Computed values

orthorhombic Bi3CoMn in #65 | MACE-MPA-0 (machine-learned potential) (remark: without LO-TO splitting) | highest phonon wavenumber at q = 0 (without LO–TO splitting) 189 cm-1
monoclinic BrGaN in #12 | r²SCAN+rVV10 (remark: without LO-TO splitting) | highest phonon wavenumber at q = 0 (without LO–TO splitting) 2407 cm-1
tetragonal lanthanum fluoride sulfide (LaSF) in #129, +1% (001) biaxial strain, out-of-plane dimension fixed | PBEsol (remark: without LO-TO splitting) | highest phonon wavenumber at q = 0 (without LO–TO splitting) 327 cm-1
tetragonal In11Ta5 in #99 | MACE-MPA-0 (machine-learned potential) (remark: without LO-TO splitting) | highest phonon wavenumber at q = 0 (without LO–TO splitting) 170 cm-1
Cs3AsS4 in I-43m | PBEsol (remark: without LO-TO splitting) | highest phonon wavenumber at q = 0 (without LO–TO splitting) 375 cm-1
Sr2SiO4 in I4/mmm | r²SCAN (remark: without LO-TO splitting) | highest phonon wavenumber at q = 0 (without LO–TO splitting) 621 cm-1
monoclinic BiCuPSr2 in #11 | PBEsol (remark: without LO-TO splitting) | highest phonon wavenumber at q = 0 (without LO–TO splitting) 377 cm-1
rhombohedral BiSbSe2Te in #166 | PET-OMat-S+D3(BJ) (machine-learned potential) (remark: without LO-TO splitting) | highest phonon wavenumber at q = 0 (without LO–TO splitting) 185 cm-1; vs experiment: BiSbSe2Te (alloy, R-3m): highest zone-centre phonon 186.6 cm⁻¹ (5 K, Raman)
VRe7 in P4/mmm | HSE12 (remark: without LO-TO splitting) | highest phonon wavenumber at q = 0 (without LO–TO splitting) 270 cm-1
rhombohedral NaScTe2 in #166 | PBEsol (remark: without LO-TO splitting) | highest phonon wavenumber at q = 0 (without LO–TO splitting) 244 cm-1
CaFe7O12 in Im-3 | SevenNet-0 (machine-learned potential) (remark: not the ground state; without LO-TO splitting) | highest phonon wavenumber at q = 0 (without LO–TO splitting) 522 cm-1
orthorhombic Al6CuNi3Pt2 in #38 | PET-OMat-S (machine-learned potential) (remark: without LO-TO splitting) | highest phonon wavenumber at q = 0 (without LO–TO splitting) 350 cm-1
monoclinic Ge3Ti2 in #12 | PET-OMat-S (machine-learned potential) (remark: without LO-TO splitting) | highest phonon wavenumber at q = 0 (without LO–TO splitting) 294 cm-1
tetragonal MgNa2S4Sn in #111 | PBEsol (remark: without LO-TO splitting) | highest phonon wavenumber at q = 0 (without LO–TO splitting) 354 cm-1
hexagonal CTaTi2 in #194 | PET-OMat-S (machine-learned potential) (remark: without LO-TO splitting) | highest phonon wavenumber at q = 0 (without LO–TO splitting) 628 cm-1
PtNi2In4 in R-3m | SevenNet-l3i5 (machine-learned potential) (remark: without LO-TO splitting) | highest phonon wavenumber at q = 0 (without LO–TO splitting) 179 cm-1